First-principles data

Mg2Ge3O10H4 (#1), pH: 13 by a Pourbaix diagram (r²SCAN, with tabulated energies of ions and oxides) → ΔG_pbx (pH 13, 1.23 V) 0.04 eV/atom, proportion of atoms other than O and H forming aqueous or gaseous species at 1.23 V and pH 13 33 %, PBR based on oxygen-containing solid products (pH 13, 1.23 V) 0.8